- Ga4Al2PAs5 in Pm: TASK computed widest DOS gap near the Fermi level E_F 2.327 eV, computed HOMO-LUMO energy gap ΔE_HL 2.327 eV
- Sr2Pd in I4/mmm, Li substituting for Pd, 1 in 9: HSE06 hybrid DFT (remark: doubtful: it includes the strain energy of another functional's geometry) energy of substitution 1.61 eV
- Hg3Cd4Te7 in Imm2, neutral cadmium vacancy (site 3 of 4), 28-atom cell, from the pure elements: MACE-MPA-0+D3(BJ) (machine-learned potential) formation energy 2.02 eV
- ScGe2BiSe5 in P3m1, silver on the germanium site (site 2 of 2), 1 in 8: r2SCAN+rVV10 lattice parameter a 3.898 Å, cell length c 17.07 Å, mean dopant–neighbour distance over the 3 closest atoms 2.616 Å, per-atom volume change ΔV/V_0 -1.432 %
- Zr4PtCu, (100) film, about 10 Å thick, with Nb for the outermost Zr: r2SCAN meta-GGA density of electronic states g(E) within roughly 0.2 eV on either side of the Fermi level 0.962 states/eV per atom
- elpasolite Cs2NaLaCl6 in Fm-3m: r2SCAN meta-GGA heat of formation -2.47 eV atom⁻¹ [experiment: formation enthalpy = -2391 kJ/mol, or -2.478 eV/atom (ideal cryolite (elpasolite), cubic, single crystal, 298 K, solution calorimetry with thermochemical cycle)]
- NiPd3Si4 in Pm, gallium on the silicon site (site 2 of 4), 1 in 16: DFT (PBEsol) energy of substitution -0.15 eV
- Al2AgSrSi(100) in Imm2, 8.4 Å film: v2-sregTM density of electronic states g(E) within roughly 0.2 eV on either side of the Fermi level 0.428 states/eV per atom
- ordered W0.75Mo0.25Mn2 in P3m1: r2SCAN meta-GGA lattice parameter a 4.676 Å, cell length c 7.684 Å
- Sn2TaZrS8 in P2/m, neutral tin self-interstitial, 24-atom cell: rVV10 density of electronic states g(E) within roughly 0.4 eV on either side of the Fermi level 0.346 states/eV per atom
- Ni8Fe3(001) in C2/m, 8.6 Å film: HSE06 hybrid DFT (remark: doubtful: the cells may be in different spin or electronic states, so their differences needn't come from the stated change) density of electronic states g(E) within roughly 0.2 eV on either side of the Fermi level 0.213 states/eV per atom, spin polarization around the Fermi energy 3.74 %, maximum local spin moment 3.541 μ_B
- In3Au2Mg3Ge in Cm: DFT (PBEsol) computed band gap 0.00 eV
- CoIr2Ru(110) in P4/mmm, 3.8 Å film: optPBE-vdW density of electronic states g(E) within roughly 0.2 eV on either side of the Fermi level 1.810 states/eV per atom, spin polarization around the Fermi energy -18.19 %, maximum local spin moment 1.300 μ_B
- ZnCoRhTa in I-4m2, neutral zinc on the rhodium site, 32-atom cell: r2SCAN meta-GGA density of electronic states g(E) within roughly 0.4 eV on either side of the Fermi level 0.441 states/eV per atom
- Al2Ca3O6 in I4/mmm: HISS computed band gap 5.14 eV
- SnTiHf2S8 in C2/m: MACE-MPA-0+D3(BJ) (machine-learned potential) Voigt–Reuss–Hill shear modulus 26.84 GPa, isotropic Young's modulus in the Voigt–Reuss–Hill (VRH) scheme 67.33 GPa, ν_VRH 0.254